First-principles data

Task: estimate the DFT-LDA result for HfRh2Pt in P4/mmm.
Answer: formation enthalpy -0.94 eV/atom

Q: What does PET-MAD-S 1.6 (machine-learned potential) give for ScZn2Ge in P4/mmm?
A: The formation enthalpy is -0.44 eV/atom.

Task: estimate the HISS result for Pd4AgAu3 in R-3m.
Answer: computed band gap 0.00 eV

Q: What does DFT-LDA give for In3Al2P3Sb2 in R3m ([11-20], [0001] shear strain component = +1.5%)?
A: The energy difference ΔE with respect to the unstrained lattice is 0.496 meV/atom and the shear component of the stress tensor is 0.406 GPa.

Q: What does DFT (r2SCAN) give for LuTaO4 in I41/a?
A: The frequency of the lowest Γ-point optical mode (negative values denote imaginary frequencies) is 80.63 cm-1, the mean high-frequency relative permittivity is 4.370, the zero-frequency electronic refractive index (directional average) is 2.090 and the birefringence Δn (n_e − n_o) is -0.059.
When LuTaO4 (M'-type fergusonite, P2/a, P2/c) is measured, the electronic permittivity is 4.18 (ceramic, 300 K, infrared reflectivity fit).

Q: What does DFT (r2SCAN) give for In6BiSb2Te2Se in C2/m?
A: The formation enthalpy is -0.26 eV/atom.

Task: estimate the hybrid DFT (HSE06) result for La2Si2Te in R-3m.
Answer: near-Fermi-level density of states (DOS, window half-width ≈ 0.2 eV) 0.271 states/eV per atom, modulus of rigidity (Hill average) 25.41 GPa, E_VRH 67.77 GPa, C11 90.67 GPa, C12 58.57 GPa and C13 45.70 GPa

Q: What does DFT (PBEsol) give for cubic Hf3N4 in I-43d (-3% uniaxial strain along [110]) (remark: without LO-TO splitting)?
A: The highest optical phonon frequency at Γ is 692 cm-1.

Task: estimate the mBEEF result for CsNaCdS2 in I-4m2.
Answer: directionally averaged hole effective mass (harmonic mean) 1.262 m_e

Q: What does MACE-MPA-0 (machine-learned potential) give for Ti3Rh in Fm-3m (remark: not the ground state)?
A: The volume per atom is 15.7 Å³/atom.

Q: What does DFT (PBEsol) give for RbLiSnCl6 in P312?
A: The formation enthalpy is -1.47 eV/atom.

Q: What does DFT (r2SCAN) give for Nb6RhAu in Pm-3?
A: The formation enthalpy is -0.23 eV/atom.

Task: estimate the DFT (PBEsol) result for Ba3MoO6 in C2/m.
Answer: computed E_g (direct) 2.444 eV

Q: What does MACE-MPA-0 (machine-learned potential) give for Zr2AuC in R-3m?
A: The modulus of rigidity (Hill average) is 65.01 GPa, the E_VRH is 170.3 GPa, the C11 is 233.0 GPa, the C12 is 93.48 GPa, the C13 is 112.2 GPa and the C33 is 242.8 GPa.

Q: What does EAM (force field) give for TiCu3 in Pmmn (remark: without LO-TO splitting)?
A: The highest optical phonon frequency at Γ is 284 cm-1.

Q: What does DFT (PBEsol) give for Ta3MoGa2C2 in P3m1?
A: The near-Fermi-level density of states (DOS, window half-width ≈ 0.2 eV) is 0.428 states/eV per atom, the modulus of rigidity (Hill average) is 116.7 GPa, the E_VRH is 294.5 GPa, the C11 is 337.9 GPa, the C12 is 107.3 GPa and the C13 is 163.7 GPa.